DFT results

When Ag2NiPd9 (P4/mmm, No. 123) (-1% (001) biaxial strain) is calculated with PBEsol, the calculated bandgap is 0.00 eV.
When Al7As3P2Sb2 (Cm, No. 8) is calculated with HSE06, the calculated bandgap is 1.30 eV.
We ran LDA (VWN) on Cu2RhTi (I4/mmm, No. 139) (-3% axial strain in the [100] direction) and found that its calculated bandgap is 0.00 eV.
When HIOSr (C2/m, No. 12) is calculated with r2SCAN, the calculated bandgap is 4.52 eV.
We ran HSE06 on AlInTe2 (R-3m, No. 166) and found that its calculated bandgap is 0.00 eV.
When HfNNb (P4/nmm, No. 129) is calculated with PBEsol, the calculated bandgap is 0.00 eV.
When Ca2Cr2Cu2S5Te (Pm, No. 6) is calculated with HSEsol, the calculated bandgap is 1.28 eV.
When CsF6GaHg (P312, No. 149) is calculated with OFR2, the calculated bandgap is 3.24 eV.
We ran PBEsol on Ba2Hf3O9Sr (P4/mmm, No. 123) (at 1.5 GPa) and found that its calculated bandgap is 3.68 eV.
We ran PBEsol+D3(BJ) on As2BiCsMg3Zn (Pmm2, No. 25) and found that its calculated bandgap is 0.41 eV.
We ran r2SCAN on CrN3TiV (P3m1, No. 156) (remark: not the ground state) and found that its calculated bandgap is 0.00 eV.
When CaCu2GeSe4 (I-4) is calculated with N12-SX, the calculated bandgap is 1.46 eV.
When Mg8SSe7 (P3m1, No. 156) is calculated with MS1, the calculated bandgap is 3.62 eV.
We ran PBEsol+DMFT on Sr2CuFeO3Se (P4/nmm) (on the lattice of Ca2CuFeO3Se) and found that its calculated bandgap is 1.67 eV.
We ran r2SCAN on AuGa4PdZr2 (Amm2, No. 38) and found that its calculated bandgap is 0.00 eV.
When NiO3Se (Pnma, No. 62) ((001)-plane biaxial strain: -4.5%, cell clamped out of plane) is calculated with PBEsol+DMFT (remark: not the ground state), the calculated bandgap is 4.66 eV.
When Mn4NiAl5 (P4/mmm) is calculated with TASK, the calculated bandgap is 0.00 eV.
When Ga2LaMgNi2 (P-3m1, No. 164) ((0001)-plane biaxial strain: +2.4%, cell clamped out of plane) is calculated with TPSS, the calculated bandgap is 0.00 eV.
We ran HSE06 on AuInGeSe4 (I-4) and found that its calculated bandgap is 1.43 eV.
We ran LDA on C12H12S4 (P21/c) (at 2 GPa) and found that its calculated bandgap is 0.68 eV.
When Mg3O6Sn2Zn (P4mm, No. 99) (at 3 GPa) is calculated with HSE06+D3, the calculated bandgap is 2.41 eV.
When LaPd5 (F-43m, No. 216) (cell parameters taken from LaCu5) is calculated with HSE06, the calculated bandgap is 0.00 eV.
We ran rev-vdW-DF2 on Cl4MoOTl (C2, No. 5) (+1% axial strain in the [001] direction) and found that its calculated bandgap is 0.16 eV.
When MoS6TiV (P3m1, No. 156) (cell parameters taken from WTiMoS6) is calculated with r2SCAN+rVV10, the calculated bandgap is 0.00 eV.
When WSe2 (P21/m) is calculated with rev-vdW-DF2, the calculated bandgap is 0.00 eV. In experiments on WSe2 (1T' monolayer, P21/m), the band gap is 0.12 eV (monolayer, film, doped, 60 K, ARPES).
We ran HSE12s on LaNiTi (Pnma, No. 62) and found that its calculated bandgap is 0.00 eV.
When C2H8ClNOGe (P-1, No. 2) is calculated with PBEsol+D3(BJ), the calculated bandgap is 3.85 eV.
When Br2CSe4 (Pna21, No. 33) (-1.5% axial strain in the [010] direction) is calculated with DSH, the calculated bandgap is 2.94 eV.
When Al4FeGe2Sc2 (I4/mmm, No. 139) is calculated with HISS, the calculated bandgap is 0.00 eV.
We ran PBEsol+DMFT on Ruddlesden–Popper O7Sr3V2 (+3.6% axial strain in the [100] direction) and found that its calculated bandgap is 0.00 eV.
When BaScRhO6 (P-31c) (-3% biaxial strain in the (0001) plane) is calculated with HSE06, the calculated bandgap is 0.00 eV.
When Pb2CdS2Se (C2) is calculated with r2SCAN, the calculated bandgap is 0.79 eV.